monoclinic K$_3$TlU$_2$Te$_6$ [C2/m] by r2SCAN+rVV10 → largest on-site spin moment (sphere-integrated) 2.15 Bohr magnetons
tetragonal V$_2$Zn$_3$ [I4/mmm] by r2SCAN → largest on-site spin moment (sphere-integrated) 1.67 Bohr magnetons
orthorhombic NiF$_2$ [Pbcn] by r2SCAN+U → largest on-site spin moment (sphere-integrated) 1.75 Bohr magnetons, average spin splitting within 1 eV below the valence band maximum 0.036 eV, splitting between spin-up and spin-down bands averaged over the bottom 1 eV of empty states 0.031 eV, stabilization energy of the best altermagnetic state over the best competing magnetic state 4.3 meV per magnetic atom; vs experimental value: NiF2 (rutile with small orthorhombic distortion below TN, P42/mnm): ordered moment = 1.96 μB (single crystal, for Ni, 10 K, high-energy nonresonant magnetic x-ray diffraction)
triclinic ZnCrP$_2$O$_7$ [P-1] by r2SCAN+U → largest on-site spin moment (sphere-integrated) 3.06 Bohr magnetons